Within LDA (VWN), cubic Laves phase CaPt2 (under 1.5 GPa) is found to have a density of states within about 0.2 eV of the Fermi energy of 0.710 states/eV per atom.
ScVC2 in R-3m (biaxially strained by +1.2% in the (10-10) plane) was studied in RPBE, where its density of states within about 0.2 eV of the Fermi energy equals 0.220 states/eV per atom and its Fermi velocity averaged over the Fermi surface equals 4.175 10⁵ m/s.
As measured, unstrained Fe3Ga (Fm-3m) has an ordered moment of 2.5 μB (for Fe). L12 Fe3Ga in Pm-3m (+1.5% biaxial strain in the (001) plane, other dimensions held) was studied in PBEsol, where its density of states within about 0.2 eV of the Fermi energy equals 0.478 states/eV per atom, its Fermi velocity averaged over the Fermi surface equals 2.645 10⁵ m/s, its spin polarisation in the vicinity of the Fermi level equals -29.92 %, its maximum atom-resolved spin moment equals 2.354 μB, its elastic strain energy equals 5.647 meV per atom and its average in-plane stress (tensile positive) equals 5.430 GPa.
Fe4MgPb in P-6m2 (under 10 GPa) was studied in SCAN, where its density of states within about 0.2 eV of the Fermi energy equals 0.656 states/eV per atom, its spin polarisation in the vicinity of the Fermi level equals -55.07 % and its maximum atom-resolved spin moment equals 2.748 μB.